1. CuPt-ordered GaP$_{0.5}$As$_{0.5}$, on the lattice of Al2PAs: PET-OMat-S (machine-learned potential) compression modulus 68 GPa
2. PtCo$_2$Fe$_3$ (space group P4/mmm, no. 123): PET-OMat-S (machine-learned potential) compression modulus 189 GPa
3. ordered In$_{0.75}$Ga$_{0.25}$Se$_{0.75}$S$_{0.25}$ (space group P3m1, no. 156): LDA compression modulus 31 GPa
4. CuTa (space group P4/mmm, no. 123): PET-OMAD-S (machine-learned potential) compression modulus 177 GPa
5. HgS (space group P63mc), started as P63mc (form 1): Stillinger-Weber (force field) compression modulus 69 GPa; vs measured: HgS (cinnabar, P3121): bulk modulus 19.4 GPa (powder, compressibility data)
6. Ga4P3As (space group I-42m): LDA compression modulus 86 GPa
7. Zn$_5$CdSe$_6$ (space group P3m1, no. 156): LDA compression modulus 68 GPa
8. lithium aluminum cobalt selenide LiAlCo₄Se₈ (space group F4̄3m): PET-OMat-S (machine-learned potential) compression modulus 71 GPa
9. CsCl-type PdHf: r2SCAN compression modulus 165 GPa
10. Rb2PtCl4 (space group P4/mmm): PET-OMAD-S (machine-learned potential) compression modulus 12 GPa
11. Ru$_2$NbTi (space group P4/mmm, no. 123): PET-MAD-S 1.6 (machine-learned potential) compression modulus 169 GPa
12. InBr (space group Pm$\bar{3}$m, no. 221): PET-MAD-S 1.6 (machine-learned potential) compression modulus 23 GPa
13. NaMg4LaP4 (space group P2/m): PBEsol compression modulus 58 GPa
14. NaLiSc2Se4 (space group P4/mmm): PBE compression modulus 60 GPa
15. Pb₃SSeTe (space group P3m1): PET-OMat-S (machine-learned potential) compression modulus 43 GPa
16. Zr$_2$Hf$_2$N$_3$ (space group R3m, no. 160): PET-OMAD-S (machine-learned potential) compression modulus 196 GPa
17. SSeTeZn₃ (space group P3m1): PBE compression modulus 54 GPa
18. ordered Sn$_{0.5}$Si$_{0.5}$O$_2$ (space group F$\bar{4}$3m, no. 216), on the lattice of TiSiO4: SevenNet-l3i5 (machine-learned potential) compression modulus 147 GPa
19. Ni$_3$Pt$_2$Fe$_3$ (space group P4mm, no. 99): MACE-MPA-0 (machine-learned potential) compression modulus 197 GPa
20. Cr$_3$Ge$_2$ (space group P$\bar{6}$m2, no. 187): PBEsol compression modulus 195 GPa
21. ordered Cd$_{0.5}$Mg$_{0.5}$ (space group P$\bar{6}$m2, no. 187): PBE compression modulus 42 GPa
22. TiWGe$_2$Si$_2$ (space group P4mm, no. 99): MACE-MPA-0 (machine-learned potential) compression modulus 140 GPa
23. Au: PBEsol compression modulus 177 GPa; vs measured: bulk modulus 171 GPa (fcc, 298 K, from elastic constants)
24. SnInLa$_4$Si$_4$ (space group P4/m, no. 83): PBE compression modulus 62 GPa